DFT results

Task: estimate the r2SCAN result for tetragonal Sr$_{2}$MgAu$_{3}$Sn$_{4}$ (P$\bar{4}$m2, tetragonal).
Answer: interband imaginary permittivity ε″ at 0.5 eV 67, interband imaginary permittivity ε″ at 0.75 eV 28, interband imaginary permittivity ε″ at 1 eV 17, interband imaginary permittivity ε″ at 1.25 eV 16, interband imaginary permittivity ε″ at 1.5 eV 14 and interband imaginary permittivity ε″ at 2 eV 15

Task: estimate the r2SCAN result for Eu2O3 (C2/m).
Answer: shear modulus μ 53.6 GPa, Young's modulus (Y) 140 GPa, lateral contraction ratio ν 0.31, mass density 7.99 g/cm^3, B 115 GPa and universal anisotropy index A^U 1.3
Experimentally, it has a shear modulus of 58.4 GPa (polycrystal, sonic resonance), a Young's modulus of 147.7 GPa (polycrystal, sonic resonance), a Poisson's ratio of 0.26 (polycrystal, 94% dense, sonic resonance), a density of 7.954 g/cm³ (monoclinic) and a bulk modulus of 140 GPa (powder, pressure-volume equation of state).

Task: estimate the r²SCAN+rVV10 result for monoclinic Rb$_{2}$AcBiSe$_{4}$ (P2/m, monoclinic).
Answer: cell volume per atom 33.8 Å³ per atom

Task: estimate the r2SCAN result for rhombohedral Ag$_{3}$SnSe$_{3}$ (R$\bar{3}$, rhombohedral).
Answer: stiffness matrix element C$_{11}$ 52.9 GPa, stiffness matrix element C$_{12}$ 33.1 GPa, stiffness matrix element C$_{13}$ 28.8 GPa, stiffness matrix element C$_{33}$ 79.5 GPa, stiffness matrix element C$_{44}$ 28.6 GPa and stiffness matrix element C$_{14}$ 0.4 GPa

Task: estimate the r2SCAN result for cubic PdCuAuIn (F$\bar{4}$3m, cubic).
Answer: partial DOS of Pd 4d states at E$_{F}$ per eV and Pd atom 0.23, partial DOS of Cu 3d states at E$_{F}$ per eV and Cu atom 0.090, partial DOS of Au 5d states at E$_{F}$ per eV and Au atom 0.096, partial DOS of In 5s states at E$_{F}$ per eV and In atom 0.092 and partial DOS of In 5p states at E$_{F}$ per eV and In atom 0.44

Q: What does r²SCAN+SOC give for rhombohedral VCo$_{2}$Pd (R$\bar{3}$m, rhombohedral)?
A: The magnetocrystalline anisotropy constant is 0.76 MJ/m³, the magnetocrystalline energy is 0.077 meV per magnetic atom, the magnetocrystalline anisotropy field μ₀H_A is 7.2 T, the magnetic hardness parameter κ is 3.71, the theoretical maximum energy product is 14 kJ/m³ and the spin magnetization is 0.26 T.

Q: What does r²SCAN+rVV10 give for tetragonal CaIn$_{2}$Bi$_{2}$ (I4/mmm, tetragonal)?
A: The In quadrupolar coupling constant C$_{Q}$ (absolute value) is 251 MHz, the highest-frequency In NQR line is 41.9 MHz, the electric field gradient V$_{zz}$ at Bi is 52.3 ×10²¹ V/m², the (V$_{xx}$ − V$_{yy}$)/V$_{zz}$ at the Bi site is 0.00, the Bi quadrupolar coupling constant C$_{Q}$ (absolute value) is 534 MHz and the highest-frequency Bi NQR line is 89.0 MHz.

Q: What does r²SCAN+rVV10 give for hexagonal Ba$_{2}$Au$_{2}$BiAs (P$\bar{6}$m2, hexagonal)?
A: The Fermi-level density of states is 0.058 per eV per atom.